DFT-r2SCAN predicts that Ti2Cu4GaAl (P4/mmm) has a volume of 13.3 Å³/atom.
r2SCAN+rVV10 predicts that C15H17BrN2O4 (#4) has a mean electron effective mass of 7.90 m_e.
DFT-r2SCAN gives Ti4RhIr (#123) a mean Bader charge (Ti) of 0.93 e, a mean Bader charge (Rh) of -1.61 e and a mean Bader charge (Ir) of -1.81 e.
DFT-r2SCAN gives BiV3O9 (#20) a density of 4.22 g/cm³.
r2SCAN+rVV10 gives P4S3I2 (#122) a volume of 28.6 Å³/atom. When P4S3I2 (P-1) is measured, the volume is 28.89 Å³/atom (180 K, diffraction).
DFT-r2SCAN predicts that K7(O2)6Cl (#148) has an effective density of valence states at 300 K of 2.2e+21 per cm³, a distance to the next valence band of its spin of 0.00 eV and a distance to the valence top of the other spin of 0.50 eV.
DFT-r2SCAN gives Sr10O(PO4)6 (#143) an electron density of states mass of 0.94 m_e, an effective density of conduction states at 300 K of 2.3e+19 per cm³, a distance to the next conduction band of 1.81 eV, a hole mass of 37 m_e, a hole density of states mass of 22 m_e and an effective density of valence states at 300 K of 2.5e+21 per cm³.
DFT-r2SCAN gives CoBiSb (Pmn21) a nearest neighbours (Co–Sb) of 2.53 Å and a nearest neighbours (Co–Bi) of 2.65 Å.
r2SCAN+U gives Fe10O11 (#2) an energy above hull of 51 meV/atom and a density of 5.62 g/cm³.
DFT-HSE06 gives Se (#12) a calculated least direct gap of 1.14 eV and a calculated band gap with spin-orbit coupling of 0.81 eV. In the lab, Se (P3221) shows a smallest direct gap of 1.95 eV (at an unstated temperature). In the lab, Se (hexagonal, P3121) shows a band gap of 1.74 eV (300 K).
r2SCAN+U predicts that CuMgPtO4 (Imma) has a nearest neighbours (Cu–O) of 1.89 Å, a nearest neighbours (Pt–O) of 2.01 Å and a nearest neighbours (Mg–O) of 2.06 Å.
DFT-r2SCAN predicts that Y2Au6In (#164) has an electrons per atom (filled shells, Y 4d) of 2.0, a band centre from the Fermi level (filled shells, Y 4d) of -2.99 eV, an electrons per atom (filled shells, Au 5d) of 9.7, a band centre from the Fermi level (filled shells, Au 5d) of -4.80 eV, an electrons per atom (filled shells, In 5s) of 1.3 and a band centre from the Fermi level (filled shells, In 5s) of -6.31 eV.
r2SCAN+rVV10 predicts that PbAmI4 (C2/m) has a mean Bader charge (Pb) of 0.99 e, a mean Bader charge (Am) of 1.40 e and a mean Bader charge (I) of -0.60 e.
r2SCAN+rVV10 shifted to the HSE06 gap gives C15H12ClN3O4 (#9) a refractive index at 589 nm (at 31° from a) of 1.57, a refractive index at 589 nm (at 24° from c) of 2.12 and a refractive index at 589 nm (along b) of 2.31.
r2SCAN shifted to the HSE06 gap gives CdAl2SeS3 (#1) a refractive index at 589 nm (at 19° from c) of 2.29, a refractive index at 589 nm (at 35° from a) of 2.30 and a refractive index at 589 nm (at 32° from b) of 2.32.
DFT-r2SCAN gives KIrO3 (#201) an electrons per atom (filled shells, K 3p) of 6.0, a band centre from the Fermi level (filled shells, K 3p) of -13.36 eV, an electrons per atom (filled shells, Ir 5d) of 6.4, a band centre from the Fermi level (filled shells, Ir 5d) of -4.34 eV, an electrons per atom (filled shells, O 2p) of 4.9 and a band centre from the Fermi level (filled shells, O 2p) of -4.11 eV.
DFT-r2SCAN gives Ti3Zn3N (#227) a formation energy of -0.81 eV/atom.
DFT-r2SCAN gives Cu2ZrSi (Cmcm) a states at the Fermi level per eV per atom of its element (Cu 3d) of 0.086, a states at the Fermi level per eV per atom of its element (Zr 4d) of 0.83 and a states at the Fermi level per eV per atom of its element (Si 3p) of 0.12.
DFT-HSE06 gives HfRh4Zn2Sn (#123) a calculated band gap of 0.00 eV.
DFT-r2SCAN gives TlLa(SeO3)2 (#15) a mean electron effective mass of 1.40 m_e.
DFT-r2SCAN predicts that K3Yb(SO4)3 (#9) has a mean Bader basin volume (K) of 20.3 Å³, a mean Bader basin volume (Yb) of 12.2 Å³, a mean Bader basin volume (S) of 3.5 Å³ and a mean Bader basin volume (O) of 16.8 Å³.
DFT-r2SCAN gives Cu2SeS3 (Pm) an interband ε2 (0.5 eV) of 16, an interband ε2 (0.75 eV) of 16, an interband ε2 (1 eV) of 9.8, an interband ε2 (1.25 eV) of 5.5, an interband ε2 (1.5 eV) of 4.0 and an interband ε2 (2 eV) of 1.7.
DFT-r2SCAN predicts that SrCaBiF2 (#107) has a field gradient Vzz (Sr) of -2.00 ×10²¹ V/m², a field gradient's asymmetry (Sr) of 0.00, a quadrupole coupling size (Sr) of 14.8 MHz, a highest NQR line (Sr) of 2.46 MHz, a field gradient Vzz (Ca) of 0.57 ×10²¹ V/m² and a field gradient's asymmetry (Ca) of 0.00.
r2SCAN+rVV10 predicts that NaLi2TaSe4 (#111) has a distance to the next valence band of 0.04 eV.